DFT results

- zinc-blende GaAs (space group F-43m): r2SCANh computed band gap 1.45 eV [experiment: band gap = 1.4 eV (zincblende)]
- Y2CoNiIn4 (space group Amm2, orthorhombic): SCAN computed band gap 0.00 eV
- PtNiCu2 (space group P4/mmm, tetragonal): LDA computed band gap 0.00 eV
- Cd7SeTe6 (space group R3m, rhombohedral): GGA-PBEsol volume 33.3 Å³ per atom
- In4PAs2Sb (space group I-42m, tetragonal): r2SCAN+SOC volume 29.3 Å³ per atom
- Zn2Zr3O8 (space group C2/m, monoclinic): r2SCAN+D3(BJ)-ATM mean electron effective mass 0.76 electron masses
- zircon-type scandium orthovanadate: PET-OMAD-S (machine-learned potential) (remark: without LO-TO splitting) highest zone-center phonon frequency 912 cm⁻¹ [experiment: highest zone-centre phonon = 914.2 cm⁻¹ (powder, Raman)]
- HfZrO (space group P3m1, trigonal), [0001], [1-100] shear strain component = +1.2%: r²SCAN computed band gap 0.00 eV
- YHf2Al6 (space group P6/mmm, hexagonal): LDA density of states within about 0.2 eV of the Fermi level 0.333 states/eV per atom
- AgCu2Ti (space group I-4m2, tetragonal): GGA-PBEsol volume 13.9 Å³ per atom
- Li2TlGaTe4 (space group I-4, tetragonal), uniaxial strain ∥ [001]: -1%: GGA-PBEsol volume 31.3 Å³ per atom
- NaGeSb (space group P6_3mc, hexagonal), -1% equibiaxial strain in (0001): GW (G0W0@HSE06) computed smallest direct gap 1.462 eV
- CdBi2Te2Se2 (space group C2, monoclinic): GGA-PBEsol bulk modulus 37 GPa
- MgPb2I6 (space group C2/m, monoclinic): HSE12s computed smallest direct gap 3.332 eV
- Ge5Si (space group P21): rMS-RPBEl computed band gap 0.66 eV
- BaCu2HfS4 (space group I222, orthorhombic): WC computed smallest direct gap 1.554 eV
- Cd2Ga2O5 (space group R3m, rhombohedral): SCAN+rVV10 (remark: doubtful: the gap is so narrow that the bands may be inverted) mean electron effective mass 0.13 electron masses
- Ca2Rh3In (space group R-3m, rhombohedral): PBEsol+DMFT computed band gap 0.00 eV
- hexagonal Sb2Te, uniaxial strain ∥ [1-100]: -1.6%: r²SCAN computed band gap 0.00 eV
- Ti2InGa (space group P4/mmm): HSEsol density of states within about 0.2 eV of the Fermi level 0.492 states/eV per atom, mean Fermi velocity 4.302 10⁵ m/s
- SrPbF6 (space group R-3), +2.25% shear strain between [1-100] and [11-20]: GGA-PBEsol computed band gap 3.85 eV
- Ga2PbBr6 (space group R3, rhombohedral), -4.5% biaxial strain in (0001), no Poisson relaxation: SevenNet-0+D3(BJ) (machine-learned potential) energy relative to the unstrained cell 16.89 meV/atom, mean in-plane stress, positive in tension -2.160 GPa
- Ba2ZrTiO6 (space group Fm-3m, cubic): GGA-PBEsol formation energy -3.34 eV per atom
- MgY2F8 (space group C2/m, monoclinic): SevenNet-0 (machine-learned potential) (remark: without LO-TO splitting) highest zone-center phonon frequency 577 cm⁻¹